compound, symmetry, case, method, remark, ω_max(Γ) [1/cm], experiment
Ta₂O₅, Cmmm, "(001)-plane biaxial strain: +2.25%, cell clamped out of plane", revPBE, without LO-TO splitting, 724, -
Hg3SeTe2, P3m1, -, PET-OMAD-S (machine-learned potential), without LO-TO splitting, 158, -
TiZrPb₂O₆, P4/mmm, -, SevenNet-0 (machine-learned potential), without LO-TO splitting, 770, -
Co₅Fe₃, Pmm2, -, MACE-MPA-0 (machine-learned potential), without LO-TO splitting, 273, -
SrBr₂, P4₂/mnm, with the lattice vectors of CaBr₂, PET-OMAD-S (machine-learned potential), without LO-TO splitting, 206, -
zinc-blende ZnO, -, +3.6% shear deformation between [001] and [110], DFT (PBEsol), without LO-TO splitting, 388, "ZnO (P63mc): highest zone-centre phonon 552 cm⁻¹ (the silent B1 mode, at 10 K, by inelastic neutron scattering, on a single crystal)"
rutile SnO2, P42/mnm, +2.4% biaxial strain in the (110) plane, DFT (PBE), without LO-TO splitting, 674, "unstrained SnO2 (rutile, P42/mnm): highest zone-centre phonon 776 cm⁻¹ (B2g Raman)"
AlCoMoTi, Pmmm, -, DFT (PBE), without LO-TO splitting, 391, -
MoNbS₂Se₂, P3m1, -, GFN1-xTB (tight binding), without LO-TO splitting, 363, -
Ru₆TiGe₃Si₃, P3m1, -, MACE-MPA-0 (machine-learned potential), without LO-TO splitting, 416, -
SnPbC₂, P4̄m2, -, DFT-LDA, without LO-TO splitting, 594, -
Zn2Ta2O7, Fd-3m, -, MACE-MPA-0 (machine-learned potential), without LO-TO splitting, 935, -
Hf4NbTa5Si6, P3, -, PET-OMAD-S (machine-learned potential), without LO-TO splitting, 408, -
CdGaInO₄, R3m, with the lattice vectors of InGaZnO₄, DFT (PBE), without LO-TO splitting, 678, -
Zn₄Hg₄S₃Te₅, P3m1, -, Stillinger-Weber (force field), without LO-TO splitting, 433, -
rock-salt SiC, Fm-3m, +3% biaxial strain in the (001) plane, non-SCC DFTB (tight binding), without LO-TO splitting, 905, "unstrained SiC (3-layer polytype, F-43m): highest zone-centre phonon 795 cm⁻¹ (Raman)"
B1 NbC, -, -, DFT (PBEsol), without LO-TO splitting, 542, "zone-centre TO phonon 567 cm⁻¹ (zone-centre optical mode, TO and LO not distinguished)"
WMoS2Se2, P-6m2, +0.5% biaxial strain in the (0001) plane, PBE+D3(BJ), without LO-TO splitting, 453, -
HfSnS4, P-3m1, at 2 GPa, PBE+D3(BJ), without LO-TO splitting, 364, -
NaMoCs₂F₆, Fm3̄m, -, PET-OMat-S (machine-learned potential), without LO-TO splitting, 472, -
Ge₃N₂, R3m, -, PET-OMat-S (machine-learned potential), without LO-TO splitting, 519, -
GaNaK₂As₂, Ibam, -, DFT (PBE), without LO-TO splitting, 214, -
TiHfPb₂O₆, Amm2, -, SevenNet-0 (machine-learned potential), without LO-TO splitting, 766, -
Cu₃CsS₂, P3̄m1, -, DFT (PBE), without LO-TO splitting, 414, -